PBE+D3 run on In3AlN4 (P3m1), C_N (site 3 of 4), dopant: C, 25% (remark: doubtful) finished: total magnetic moment per cell = 0.231 Bohr magnetons, maximum atom-resolved spin moment = 0.207 Bohr magnetons
LDA run on β1-Cu3Al, (110) slab, 4.1 Å thin film (remark: doubtful: it includes the strain energy of another functional's geometry) finished: surface energy = 2.05 J/m2
rVV10 run on PbSnSe2Te (R3m), 2D sheet, 3 monolayers finished: D(E) averaged from about 0.2 eV below to about 0.2 eV above EF = 0.430 states/eV per atom
PBEsol run on MnCoSb4 (P2/m), (110) surface, 8.6 Å film finished: mean nearest-neighbor separation = 2.473 Å, film thickness measured between the outermost atomic centers = 6.696 Å, closest atom–atom distance = 2.418 Å
AM05 run on In7Te10 (R32) (remark: doubtful: it includes the strain energy of another functional's geometry) finished: ΔEf = -0.29 eV atom⁻¹
MACE-MPA-0 (machine-learned potential) run on inverse perovskite La3InN finished: volume = 26.8 A^3/atom; vs measured: volume = 26.96 Å³/atom (diffraction)
vdW-DF-C09 run on Li4Sr3PbN4 (I-42m) (remark: doubtful: the cell and its end members may not have kept one structure) finished: ΔE_mix vs. P42/mmc LiSrN and P42/mmc LiPbN = -20.97 meV/atom
rev-vdW-DF2 run on Ge2NCl (Pmn21) finished: volume = 17.8 A^3/atom
LDA run on MgCd3O4 (Cm), (010) surface, 7.1 Å film (remark: doubtful: it includes the strain energy of another functional's geometry) finished: surface energy = 1.03 J/m2
PBEsol run on LaCu2Ge2 (I4/mmm), (100) slab, 4.2 Å thin film finished: work function φ = 3.96 eV
PBE run on InAl2AsSb2 (Cm), (010) surface, 4.4 Å film finished: electron affinity χ = 3.72 eV
PBEsol run on Si3N4, (0001) film, about 7 Å thick, with Sb for the outermost N finished: ionization energy = 5.25 eV
r2SCAN+D3(BJ) run on Sb2SeTe2 (R3m), sheet, 3 layers finished: mean nearest-neighbor separation = 2.950 Å, height difference Δz between the highest and lowest atoms = 27.39 Å, average interlayer spacing = 10.08 Å
r2SCAN run on Ca3MgSe4 (Pm-3m) finished: crystallographic density Dx = 3.829 g/cm3, mean nearest-neighbor separation = 2.922 Å, a-axis lattice constant = 5.845 Å, mean bond length at the Mg site for 6-fold coordination = 2.922 Å, mean bond length at the Ca site for 6-fold coordination = 2.922 Å
PBEsol run on clausthalite (lead(II) selenide), neutral Li_i, 32-atom supercell, referenced to the pure elements (remark: doubtful) finished: E_f = -0.51 eV
MS2 run on lithia (Fm-3m), (111) slab, 7.9 Å thin film finished: theoretical lowest direct band-gap energy E_dir = 3.122 eV
PBEsol+D3(BJ) run on Bi3SbTe6 (Pm), sheet, 2 layers finished: electron affinity χ = 4.48 eV
LDA run on Be3Mn (Pm-3m), (111) slab, 7.4 Å thin film finished: D(E) averaged from about 0.2 eV below to about 0.2 eV above EF = 0.560 states/eV per atom, maximum atom-resolved spin moment = 0.000 Bohr magnetons
PBE0 run on Ge3Si3N8 (R3) finished: theoretical widest band gap in the vicinity of the Fermi level = 5.159 eV, theoretical ε(lowest unoccupied) − ε(highest occupied) = 5.159 eV
PBE run on RhIr3O8 (P2/m), neutral N_i, supercell of 24 atoms finished: greatest distance moved by any host atom = 1.152 Å
LDA run on GeSiO4 (Pmn21), (100) slab, 4.1 Å thin film finished: surface energy = 2.69 J/m2
PBE run on K2Au8SnGe3 (Fmm2) finished: ΔEf = -0.15 eV atom⁻¹
PBEsol run on HfSnO4 (Cmmm), neutral Va_O (next to 1 Hf and 2 Sn), +3% biaxial strain in the (001) plane ({001} in the parent tetragonal cell), 24-atom supercell finished: average outward displacement of the defect's nearest neighbors = -0.024 Å, greatest distance moved by any host atom = 0.158 Å
r2SCAN run on In, (111) film, about 10 Å thick, with Sr for the outermost In finished: work function φ = 2.38 eV
PBEsol run on cubic perovskite SrTaO3 (remark: doubtful) finished: D(E) averaged from about 0.4 eV below to about 0.4 eV above EF = 0.244 states/eV per atom
PBEsol run on molybdenum diarsenide (C2/m), (100) slab, 11.9 Å thin film finished: work function φ = 4.55 eV
HSE06 run on GaSe, neutral Se vacancy in a sheet, 36-atom cell finished: theoretical widest band gap in the vicinity of the Fermi level = 1.416 eV, theoretical ε(lowest unoccupied) − ε(highest occupied) = 1.416 eV
PBEsol run on iridium dioxide (P42/mnm), (100) slab, 9.0 Å thin film finished: D(E) averaged from about 0.2 eV below to about 0.2 eV above EF = 0.701 states/eV per atom
PET-OMat-S (machine-learned potential) run on CsLi2AuS2 (C2/m) (remark: doubtful: the cell and its end members may not have kept one structure) finished: ΔE_mix vs. P-3m1 CsLi3S2 and P-3m1 CsAu3S2 = -77.34 meV/atom
MACE-MPA-0 (machine-learned potential) run on In2AlGaAs3Sb (Pm) finished: compression modulus = 53 GPa
PBE run on WMoAl10 (P312), neutral Va_Al (site 5 of 5), supercell of 36 atoms finished: average outward displacement of the defect's nearest neighbors = -0.027 Å, greatest distance moved by any host atom = 0.146 Å
PBE run on Ti2WMoAl12 (I4/mmm), neutral Al_Ti, 32-atom supercell, referenced to the pure elements (remark: doubtful: it includes the strain energy of another functional's geometry) finished: E_f = 3.16 eV